Computed values

## Ga2AlAs2Sb (Pmn21)
HSE06@PBE results
calculated electronic band gap: 1.3 eV

## ordered In0.5Ga0.5Se (R3m), two-dimensional structure, 1-layer slab
r²SCAN+SOC results
calculated electronic band gap: 2.0 eV

## ordered Ta0.5Nb0.5P (Imm2), (010) slab, film thickness 6.6 Å
hybrid DFT (HSE06) results
calculated electronic band gap: 0.0 eV

## AgMg3, (0001) surface slab, approximately 12 Å thick
DFT (PBEsol) results
calculated electronic band gap: 0.0 eV

## Zr4Co4BiSb3 (P-43m)
hybrid DFT (HSE06) results
calculated electronic band gap: 1.5 eV

## SrPtZnGa (R3m), (11-20) slab, film thickness 10.9 Å
r²SCAN+SOC results
calculated electronic band gap: 0.0 eV

## Fe2CoAu (Pmmm), (110) slab, film thickness 8.7 Å
DFT (LDA) results
calculated electronic band gap: 0.0 eV

## CaF2, (010) surface slab, roughly 8 Å in thickness, outermost F sites occupied by Br
r²SCAN+D3(BJ) results
calculated electronic band gap: 2.8 eV

## rock-salt BaS (Fm-3m)
HSE06@PBE results
calculated electronic band gap: 3.1 eV
measured: band gap 3.8 eV (rock salt)

## BN (Fmm2), two-dimensional structure, 2 layers thick
optB88-vdW results
calculated electronic band gap: 4.2 eV
measured: BN (hexagonal, P63/mmc): band gap 5.9 eV (monolayer, 298 K, approximate value)

## orthorhombic WTe2, two-dimensional structure, 2 layers thick
DFT (PBE) results
calculated electronic band gap: 0.0 eV
measured: WTe2 (6-layer polytype, Pmn21): band gap 0.03 eV (film, doped, 2 layers, 10 K, ARPES)

## tetragonal GeS2 (I-42d), (110) slab, film thickness 9.8 Å
PBEsol+D3(BJ) results
calculated electronic band gap: 1.9 eV
measured: bulk GeS2 (amorphous): optical gap 3.07 eV (298 K, Tauc gap)

## AlCu (R-3m), (11-20) surface, 6.9 Å film
DFT (LDA) results
calculated electronic band gap: 0.0 eV
measured: bulk AlCu (C2/m): band gap 0 eV (metallic, no gap)

## MgCdSe2 (R3m)
hybrid DFT (HSE06) results
calculated electronic band gap: 2.3 eV

## GeSi2N4 (P21/m), (010) slab, film thickness 4.5 Å
DFT (PBEsol) results
calculated electronic band gap: 0.7 eV

## WSi2, (110) film, about 9 Å thick, with Mo for the outermost W
DFT (PBE) results
calculated electronic band gap: 0.0 eV

## Mg3PAs (Pmm2)
r²SCAN+D3(BJ) results
calculated electronic band gap: 1.6 eV

## WPt3 (I4/mmm)
DFT (r2SCAN) results
calculated electronic band gap: 0.0 eV

## Ag2InAlSe4 (I-4), (100) slab, film thickness 9.0 Å
HSE06@PBE results
calculated electronic band gap: 1.5 eV

## CoCu2 (I4/mmm), (110) surface, 6.9 Å film
revPBE results
calculated electronic band gap: 0.0 eV

## Sc2InGaAl4O12 (P1)
r²SCANh results
calculated electronic band gap: 5.2 eV

## Cd (I4/mmm), (001) slab, film thickness 13.0 Å
DFT (r2SCAN) results
calculated electronic band gap: 0.0 eV
measured: bulk Cd (P63/mmc): band gap 0 eV (a metal, no gap)

## ordered W0.5Mo0.5Te2 (Pmma), two-dimensional structure, 3 layers thick
hybrid DFT (HSE06) results
calculated electronic band gap: 1.3 eV

## HfZrVSe6 (P3m1)
PBE+D3(BJ) results
calculated electronic band gap: 0.0 eV

## Na3HF2 (C2/m), (001) surface, 19.0 Å film
DFT (PBEsol) results
calculated electronic band gap: 3.9 eV

## HfPtBi (I4mm)
DFT (r2SCAN) results
calculated electronic band gap: 0.0 eV

## AgCu2Al3O6 (C2/m), (100) slab, film thickness 6.5 Å
PBE+D3 results
calculated electronic band gap: 0.2 eV

## Ga3AlPAs3 (R3m), (11-20) slab, film thickness 4.0 Å
DFT (LDA) results
calculated electronic band gap: 1.6 eV

## Al5PAs3Sb (Imm2), (010) slab, film thickness 4.1 Å
DFT (PBE) results
calculated electronic band gap: 1.4 eV

## Cd2ZnSeTe2 (Imm2), (010) slab, film thickness 4.3 Å
DFT (PBE) results
calculated electronic band gap: 1.7 eV

## Sr2Ge (Pnma), (010) slab, film thickness 5.1 Å
DFT (PBEsol) results
calculated electronic band gap: 0.0 eV

## NaLiCO3 (C2/m)
DFT (PBE) results
calculated electronic band gap: 4.5 eV